First-principles data

Crystal; Space group; Case; Method; Remark; Result; observed
MnFe2Co; P4mm; (110) surface, 8.0 Å film; MEAM (force field); -; E_surf 1.97 J m⁻²; -
ordered InP0.6Sb0.4; Cm; neutral vacant P site (site 3 of 3), 30-site supercell, all Δμ = 0 relative to the elemental phases; GGA-PBEsol; doubtful; formation enthalpy 2.12 eV; -
ScTaGe4(110) slab; F222; 6.7 Å thick film; GGA-PBE; -; E_surf 1.22 J m⁻²; -
ordered Mg0.5Zn0.5Se; P6_3mc; -; GGA-PBE; without LO-TO splitting; highest-frequency Γ mode without LO–TO splitting 315 cm-1; -
TiTaSi4; F222; (110) surface, 8.3 Å film; DFT-LDA; doubtful: it includes the strain energy of another functional's geometry; E_surf 2.89 J m⁻²; -
Hf4CN3; Cmmm; -; DFT-LDA; -; average DOS within approximately ±0.4 eV of the Fermi level 0.248 states/eV per atom; -
RuGeO4(010) slab; Cmmm; 9.5 Å thick film; GGA-PBEsol; -; work function 6.20 eV; -
BiSbS3; Cm; sheet, 3 ML; PBE+D3(BJ); doubtful; E_vac − E_VBM 6.10 eV; -
Fe3Co2Ni7; P2/m; -; GGA-PBEsol; -; net magnetic moment μ 1.30 μ_B/atom; -
ordered W0.5Mo0.5S2; Cm; sheet, 2 ML; HSE06@PBE; -; theoretical minimum direct band gap 2.192 eV; bulk W0.5Mo0.5S2 (alloy, P63/mmc): smallest direct gap 1.92 eV (80 K, reflectance)
CoNiPtSi6; Imm2; -; r²SCAN; doubtful: it includes the strain energy of another functional's geometry; formation enthalpy -0.42 eV per atom; -
γ-LiAlO2(001) slab; -; 7.9 Å thick film; GGA-PBE; -; theoretical band-gap energy 3.77 eV; -
SnSiO4; Immm; -; GGA-PBE; -; m_e* 0.27 m_0; -
rhombohedral BiI3; -; -; PBE+D3(BJ); -; average volume per atom 42.2 Å^3/atom; volume 42.23 Å³/atom (diffraction)
ReNCl4; I4; neutral N vacancy, 24-atom cell; rev-vdW-DF2; doubtful; total magnetic moment per cell 2.989 μ_B; -
α-SrSi2; -; -; GGA-PBEsol; doubtful: it includes the strain energy of another functional's geometry; formation enthalpy -0.41 eV per atom; SrSi2 (I41/amd): formation enthalpy -120.9 kJ/mol (298 K, Knudsen effusion mass spectrometry and weight loss)